{"compound": "AuPtRhY", "space_group": "#47", "method": "MS-B86bl", "volume per atom [A^3/atom]": 17.2}
{"compound": "GeO₈Si₂Ti", "space_group": "#71", "method": "MACE-MPA-0 (machine-learned potential)", "volume per atom [A^3/atom]": 9.1}
{"compound": "InIrMgZr", "space_group": "#216", "system": "-3% uniaxial strain along [110]", "method": "LDA", "volume per atom [A^3/atom]": 17.1}
{"compound": "fluorite-type Br₂Sr", "observed": "Br2Sr (P4/n): volume 32.08 Å³/atom (diffraction)", "method": "LDA", "volume per atom [A^3/atom]": 31.1}
{"compound": "HfNbRuZn", "space_group": "I4/mmm", "method": "OFR2", "volume per atom [A^3/atom]": 16.3}
{"compound": "Ba4SiGeS4Se4", "space_group": "Pm", "system": "-0.75% uniaxial strain along [010]", "method": "r2SCAN+D3(BJ)-ATM", "volume per atom [A^3/atom]": 28.7}
{"compound": "Ge₂N₄Sn", "space_group": "#160", "method": "PET-MAD-S 1.6 (machine-learned potential)", "volume per atom [A^3/atom]": 11.0}
{"compound": "C₄CaY", "space_group": "#65", "method": "HSE06", "volume per atom [A^3/atom]": 14.5}
{"compound": "TaTiSi4", "space_group": "Amm2", "method": "LAK", "volume per atom [A^3/atom]": 14.7}
{"compound": "chalcopyrite Sb₂SiZn", "method": "PET-MAD-S 1.6 (machine-learned potential)", "volume per atom [A^3/atom]": 27.5}
{"compound": "MoRhZr₂", "space_group": "#225", "method": "r2SCAN", "volume per atom [A^3/atom]": 17.9}
{"compound": "AlIrW₆", "space_group": "#200", "method": "PET-OMat-S (machine-learned potential)", "volume per atom [A^3/atom]": 15.8}
{"compound": "In3AlSbAs3", "space_group": "Cm", "method": "HSE06", "volume per atom [A^3/atom]": 28.5}
{"compound": "wolframite-type O₄ScTa", "system": "-2% uniaxial strain along [010]", "method": "PET-OMat-S (machine-learned potential)", "volume per atom [A^3/atom]": 11.9}
{"compound": "ordered PbGe₀.₅Sn₀.₅", "space_group": "#25", "method": "LDA", "volume per atom [A^3/atom]": 32.2}
{"compound": "Ba₄MgSe₅", "space_group": "#166", "method": "HSE06", "volume per atom [A^3/atom]": 32.9}